[PBEsol] rock-salt lutetium monosulfide (No. 225): mean atomic volume = 18.7 Å3/atom; vs experiment: volume 19.12 Å³/atom (diffraction)
[PBEsol] Co2NiCu (No. 25): longest Ni bond length in the first coordination shell = 2.474 angstrom
[PBEsol] HfSnSe2Te2, ultrathin sheet, in-plane strain: +1%, biaxial: electronic density of states near the Fermi level (within about 0.2 eV) = 0.258 states/eV per atom, E(ε) − E(0) = 1.744 meV per atom, average in-plane stress σ2D (+ tensile, − compressive) = 0.658 N/m
[PET-OMat-S (machine-learned potential)] SrBeTiPb2 (No. 129), (001) in-plane biaxial strain of -1.5%: mean atomic volume = 24.4 Å3/atom
[LDA] SnBiSbTe4 (No. 160): computed band-gap energy = 0.00 eV
[MACE-MPA-0 (machine-learned potential)] TiCrAlC (No. 156), P3m1 ordered phase, 33% dissimilar pairs: bulk modulus = 169 GPa
[HSE06@PBE] BaAl2HfO6 (Imm2): computed band-gap energy = 5.71 eV
[PBEsol] hcp copper, (11-20) in-plane biaxial strain of +2.4%: minimum optical phonon frequency ω_min at the Γ point (imaginary modes negative) = 89.61 cm⁻¹